Calculated properties

* Li2NiMn3O8 (R-3m), -1% biaxial strain in the (0001) plane: HSE06 (remark: not the ground state) largest spin moment on one atom 2.676 μB [expt.: LiNi0.5Mn1.5O4 (P4332): ordered moment = 2.8 μB (for Mn, at 5 K, by neutron diffraction, on a powder)]